First-principles data

At the DFT-PBE level, LiI (space group P63mc) shows a volume per atom of 33.4 Å³ per atom. As measured, LiI (Fm-3m) has a volume of 27.00 Å³/atom (diffraction).

At the PET-OMAD-S (machine-learned potential) level, BiPd (space group Cmc21) (-0.5% biaxial strain in the (001) plane) shows a total energy per atom referenced to zero strain of 0.367 meV/atom and a mean in-plane stress (negative in compression) of -0.535 GPa.

At the PBE+U level, cubic TiSnO3 shows a Voigt–Reuss–Hill shear modulus of 86.92 GPa, a VRH-averaged elastic modulus E of 223.1 GPa, an elastic stiffness constant C11 of 287.6 GPa, an elastic stiffness constant C12 of 113.5 GPa and an elastic stiffness constant C44 of 86.84 GPa.

At the DFT-PBE level, open-framework Si (Si24) (space group Cmcm) (at 8 GPa) shows a hole effective mass (harmonic mean over directions) of 0.300 m₀. In the lab, Si (phase not stated) at ambient pressure shows a hole mass of 0.16 m_e (smallest effective mass).

According to DFT-r2SCAN, rock-salt CsCl (space group Fm-3m) (at 1 GPa) has a cell length a of 6.866 Å, a ρ_calc of 3.454 g/cm3, an average distance from each atom to its closest neighbor of 3.433 Å, a shortest Cl nearest-neighbour distance of 3.433 Å, a first-shell Cl bond distance (max.) of 3.433 Å and a volume change of -5.725 %. In the lab, CsCl (halite type, Fm-3m) at ambient pressure shows a density of 3.23 g/cm³ (high-temperature phase). In the lab, CsCl (rock-salt, Fm-3m) at ambient pressure shows a = 7.034 Å.

According to DFT-PBEsol, NbTaLi2O6 (space group R3, rhombohedral) has a theoretical smallest direct gap of 3.306 eV.

According to GFN1-xTB (tight binding), Si2CGe (space group Pmn21) (-2.25% biaxial strain in the (001) plane) has a volume per atom of 15.8 Å³ per atom.

According to HSE06@PBE, antifluorite Mg2Ge (space group Fm-3m, cubic) (at 0.5 gigapascals) has a theoretical E_gap of 0.53 eV. In experiments on Mg2Ge (Fm-3m) at ambient pressure, the band gap is 0.74 eV (extrapolated to 0 K).

At the DFT-PBEsol level, GeSn2N4 (space group P21/m, monoclinic) shows a volume per atom of 15.7 Å³ per atom.

At the DFT-r2SCAN level, In2ScP2As (space group P-6m2, hexagonal) shows a density of states within about 0.2 eV of the Fermi energy of 0.091 states/eV per atom.

According to DFT-PBEsol, NbWC2 (space group Pmm2, orthorhombic) has a density of states within about 0.2 eV of the Fermi energy of 0.607 states/eV per atom and a Fermi velocity averaged over the Fermi surface of 3.713 10⁵ m/s.

According to HSE06@PBE, NaH (space group Fm-3m) (+1.2% uniaxial strain along [001]) has a theoretical E_gap of 4.83 eV.

According to DFT-PBEsol, NbHf2TiO8 (space group Pmmm, orthorhombic) (biaxially strained by +2.4% in the (100) plane, cell otherwise fixed) has a net magnetization of 0.03 Bohr magnetons per atom.

At the DFT-PBEsol level, Pd2Co3 (space group I4/mmm, tetragonal) (ferromagnetic (100) planes stacked antiferromagnetically) shows a volume per atom of 12.1 Å³ per atom.

At the MACE-MPA-0 (machine-learned potential) level, CoFeB (space group Fmmm, orthorhombic) (ε_biax = +1.6% in the (100) plane) shows a volume per atom of 9.0 Å³ per atom.

At the DFT-PBEsol level, CuCoTa (space group Cmcm, orthorhombic) shows a theoretical E_gap of 0.00 eV.

At the SevenNet-l3i5 (machine-learned potential) level, hcp Nb (space group P63/mmc) (remark: without LO-TO splitting) shows a highest optical phonon frequency at Γ of 190 cm^-1.

At the rSCAN level, SnAl2SrO6 (space group P-3m1, trigonal) shows an effective mass of electrons of 0.42 m₀.

At the PET-MAD-S 1.6+D3(BJ) (machine-learned potential) level, a sheet of Hf2ZrS3Se3 (+1% uniaxial strain along a shortest lattice vector) shows a total energy per atom referenced to zero strain of 0.877 meV/atom and a uniaxial stress (tension positive) of 0.692 N/m.

At the CHGNet 0.3.0 (machine-learned potential) level, Co2Ti2Ba2As4O (space group I4/mmm, tetragonal) (ε_biax = +1.2% in the (001) plane) shows a total energy per atom referenced to zero strain of 1.260 meV/atom and a mean in-plane stress (negative in compression) of 0.871 GPa.

According to rev-vdW-DF2, SnTiMoS6 (space group Cm) has a density of states within about 0.2 eV of the Fermi energy of 0.468 states/eV per atom.

According to revTPSS, ordered ZnSe0.8Te0.2 (space group I-4m2, tetragonal) (under +1.5% shear between [110] and [001]) has a theoretical E_gap of 1.21 eV.

At the MACE-MPA-0 (machine-learned potential) level, TiCeO2S (space group P4/mmm, tetragonal) shows a lowest zone-centre optic mode frequency (negative when imaginary) of -156.6 cm^-1.

At the DFT-PBEsol level, C15 Cu2Mg (at 20 gigapascals) shows a volume per atom of 12.1 Å³ per atom. In the lab, Cu2Mg (Fd-3m) at ambient pressure shows a volume of 14.42 Å³/atom (diffraction).

At the DFT-PBE level, Sb (space group Pm-3m) (at 2 GPa) shows a Fermi velocity averaged over the Fermi surface of 16.20 10⁵ m/s.

According to PBE+D4, ZnSiN2 (space group P-6m2, hexagonal) (at 3 gigapascals) has a theoretical E_gap of 0.00 eV.

At the PBE+SOC level, a free-standing 2D crystal of WSe2 shows a theoretical E_gap of 1.32 eV.

According to DFT-PBE, a free-standing 2D crystal of Zn3GeSe4 (remark: doubtful) has a workfunction of 4.95 eV.

According to SevenNet-l3i5 (machine-learned potential), NiCoPt2 (space group P2/m, monoclinic) has a bulk elastic modulus of 246 GPa.

At the DFT-PBE level, Y2MnP3 (space group P63/mmc) shows a volume per atom of 18.2 Å³ per atom.

According to revTPSS, PbSrAsI (space group Pmm2, orthorhombic) (remark: doubtful: the gap is so narrow that the bands may be inverted) has a hole effective mass (harmonic mean over directions) of 0.738 m₀.

At the PBEsol+D3(BJ) level, AlGa2As3 (space group I-4m2, tetragonal) (ε_biax = +1% in the (001) plane) shows a total energy per atom referenced to zero strain of 1.553 meV/atom and a mean in-plane stress (negative in compression) of 1.094 GPa.